{"compound": "NaAg3HfS4", "space_group": "P-43m", "method": "optB88-vdW", "computed widest gap near the Fermi level [eV]": 1.269, "computed gap between filled and empty levels [eV]": 1.269}
{"compound": "ferroelectric lithium niobate", "method": "HSE06", "computed widest gap near the Fermi level [eV]": 5.029, "computed gap between filled and empty levels [eV]": 5.029, "observed": "optical gap = 3.94 eV (ferroelectric, congruent, UV-VIS absorption)"}
{"compound": "magnesium lanthanum tantalum nitride Mg2LaTaN4", "space_group": "#31", "system": "P at the N position (site 1 of 3), 1 in 16", "method": "HSE06", "computed widest gap near the Fermi level [eV]": 3.324, "computed gap between filled and empty levels [eV]": 3.324}
{"compound": "Ge5Si2", "space_group": "#8", "system": "As at the Si position (site 3 of 4), 1 in 12", "method": "HSE06", "computed widest gap near the Fermi level [eV]": 0.652, "computed gap between filled and empty levels [eV]": 0.000}
{"compound": "Na2Pd3O4", "space_group": "Immm", "system": "Cu substituting for Pd (site 2 of 2), 1 in 12", "method": "HSE06", "remark": "doubtful: a hybrid seldom loses a moment, so this one has probably kept a false state from its start", "computed widest gap near the Fermi level [eV]": 1.371, "computed gap between filled and empty levels [eV]": 0.000, "net spin moment of the cell [μB]": 0.000, "largest spin moment on one atom [μB]": 0.000}
{"compound": "magnesium lead selenide MgPbSe2", "space_group": "#160", "system": "Al at the Mg position, 1 in 7", "method": "v2-sregTM", "computed widest gap near the Fermi level [eV]": 0.369, "computed gap between filled and empty levels [eV]": 0.000}
{"compound": "LaNiO6At", "space_group": "P312", "system": "neutral Ar interstitial, 27-atom cell", "method": "HSE06", "computed widest gap near the Fermi level [eV]": 1.361, "computed gap between filled and empty levels [eV]": 1.361}
{"compound": "barium palladium sulfide BaPd2S4", "space_group": "#11", "method": "rMS-RPBEl", "computed widest gap near the Fermi level [eV]": 1.210, "computed gap between filled and empty levels [eV]": 1.210}
{"compound": "Cd3Se2Te", "space_group": "#119", "system": "neutral Cd self-interstitial, 30-atom cell", "method": "RS-DDH", "remark": "doubtful: the k-mesh, or the interpolation on it, may be too coarse", "computed widest gap near the Fermi level [eV]": 0.655, "computed gap between filled and empty levels [eV]": 0.649}
{"compound": "orthorhombic LaInO3", "space_group": "Pnma", "system": "Y substituting for In, 1 in 8", "method": "HSE06", "computed widest gap near the Fermi level [eV]": 4.642, "computed gap between filled and empty levels [eV]": 4.642}
{"compound": "ordered In0.25Ga0.5Al0.25P", "space_group": "#1", "method": "DD-r2SCANH", "computed widest gap near the Fermi level [eV]": 2.187, "computed gap between filled and empty levels [eV]": 2.187}
{"compound": "NbS2Br2", "system": "I substituting for Br in a sheet, 1 in 12", "method": "r2SCAN+D3(BJ)-ATM", "computed widest gap near the Fermi level [eV]": 1.893, "computed gap between filled and empty levels [eV]": 1.893}
{"compound": "calcium magnesium scandium oxide CaMgSc4O8", "space_group": "#160", "system": "Ag at the Ca position, 1 in 4", "method": "GW (G0W0@r2SCAN)", "computed widest gap near the Fermi level [eV]": 2.683, "computed gap between filled and empty levels [eV]": 2.294}
{"compound": "ZrBr2I2", "space_group": "#2", "method": "PBE0", "computed widest gap near the Fermi level [eV]": 3.627, "computed gap between filled and empty levels [eV]": 3.627}
{"compound": "ordered Ga0.75Al0.25As0.5Sb0.5", "space_group": "#5", "system": "Pb at the Ga position (site 2 of 2), 1 in 12", "method": "r²SCAN", "computed widest gap near the Fermi level [eV]": 0.227, "computed gap between filled and empty levels [eV]": 0.000}
{"compound": "2H-YCuO2", "space_group": "#194", "system": "W at the Cu position, 1 in 8", "method": "HLE17", "remark": "doubtful", "computed widest gap near the Fermi level [eV]": 0.475, "observed": "undoped YCuO2 (phase not stated): optical gap = 3.5 eV"}
{"compound": "cinnabar (mercury sulfide)", "space_group": "#154", "system": "Si at the Hg position, 1 in 12", "method": "HSE06", "remark": "doubtful", "computed widest gap near the Fermi level [eV]": 0.715, "observed": "undoped HgS (red HgS, P3121): band gap = 2.1 eV"}
{"compound": "Ba3MnGe2O8", "space_group": "#164", "system": "neutral Mn-on-Ge antisite defect, 28-atom cell", "method": "SCAN0", "computed widest gap near the Fermi level [eV]": 1.890, "computed gap between filled and empty levels [eV]": 0.172, "net spin moment of the cell [μB]": 13, "largest spin moment on one atom [μB]": 4.608}
{"compound": "Sn2Ge3Te5", "space_group": "Cm", "system": "neutral Cu interstitial, 40-atom cell", "method": "HSE06", "computed widest gap near the Fermi level [eV]": 0.506, "computed gap between filled and empty levels [eV]": 0.000}
{"compound": "CuMoO4-III", "space_group": "P-1", "system": "Zn substituting for Cu, 1 in 4", "method": "r2SCAN+rVV10", "remark": "not the ground state", "computed widest gap near the Fermi level [eV]": 0.840, "computed gap between filled and empty levels [eV]": 0.840}
{"compound": "chalcopyrite CuBS2", "method": "TPSSh", "computed widest gap near the Fermi level [eV]": 2.460, "computed gap between filled and empty levels [eV]": 2.460, "observed": "band gap = 3.61 eV (powder, UV-Vis diffuse reflectance)"}
{"compound": "Bi2Si3O9", "space_group": "#176", "system": "Lu at the Bi position, 1 in 4", "method": "CAM-B3LYP", "computed widest gap near the Fermi level [eV]": 7.995, "computed gap between filled and empty levels [eV]": 7.995}
{"compound": "thallium nickel gallium fluoride TlNiGaF6", "space_group": "#149", "system": "neutral Ni self-interstitial, 27-atom cell", "method": "DD-r2SCANH", "computed widest gap near the Fermi level [eV]": 2.652, "computed gap between filled and empty levels [eV]": 2.652, "net spin moment of the cell [μB]": 6, "largest spin moment on one atom [μB]": 1.850}
{"compound": "Mg2FeTaO6", "space_group": "R3", "system": "Mn substituting for Fe, 1 in 4", "method": "DD-r2SCANH", "remark": "not the ground state; doubtful", "computed widest gap near the Fermi level [eV]": 2.752}